Calculated properties

| crystal | space group | system | expt. | functional | remark | calculated energy band gap [eV] |
|---|---|---|---|---|---|---|
| Cs3KBr4 | I-43m | - | - | r2SCAN meta-GGA | - | 4.86 |
| Cs2KAs | P63/mmc | - | - | r²SCAN+rVV10 | - | 0.38 |
| BeGeF4 | #4 | - | - | HSE06+D3 | - | 6.59 |
| MnS·H2O | #59 | - | - | r²SCAN+rVV10 | - | 2.45 |
| FeLaSrO4 | #107 | - | - | r2SCAN meta-GGA | - | 1.68 |
| SnSrCs2Te4 | #121 | - | - | HSE06 hybrid DFT | - | 1.99 |
| Mg3Ac2P4 | #156 | - | - | r²SCANh | - | 1.17 |
| KBrF4 | #140 | - | - | HSE06 hybrid DFT | - | 5.10 |
| IrP3H3 | #12 | start: r²SCAN | - | GW (G₀W₀@r²SCAN) | - | 2.34 |
| ScHoS3 | #155 | - | - | DFT (PBEsol) | 4f levels left out | 1.83 |
| AgPb4O4Cl | P4/n | - | - | HSE06 hybrid DFT | - | 3.02 |
| Cu4Pt3Pd4 | #12 | - | - | DFT-LDA | - | 0.00 |
| Co3YB | #221 | - | - | r2SCAN meta-GGA | - | 0.00 |
| NbGaSr2O6 | #87 | - | band gap 3.8 eV (powder, diffuse reflectance) | HSE06 hybrid DFT | - | 5.06 |
| Li3SbS3 | #161 | - | - | r2SCAN meta-GGA | - | 2.84 |
| IrPbAgF6 | #149 | - | - | HSE06 hybrid DFT | - | 3.56 |
| Li2Sr3CuP3 | P-62m | - | - | HSE06 hybrid DFT | - | 0.87 |
| ordered CaSe0.5S0.5 | #166 | - | - | HSE06 hybrid DFT | - | 3.05 |
| LaCs2IO6 | #225 | - | - | HSE06 hybrid DFT | - | 4.01 |
| AgTlK2F6 | #225 | - | - | r2SCAN meta-GGA | - | 0.75 |
| CuY2KSe4 | #63 | - | - | HSE06 hybrid DFT | - | 1.72 |
| LuLaCs2O4 | #12 | - | - | an optimally tuned hybrid with spin-orbit coupling | - | 4.54 |
| Ca3PCl3 | #221 | - | - | an optimally tuned hybrid | - | 3.58 |
| CdCa2TeO6 | #14 | - | band gap 3.9 eV (powder, diffuse reflectance) | r²SCANh | - | 3.73 |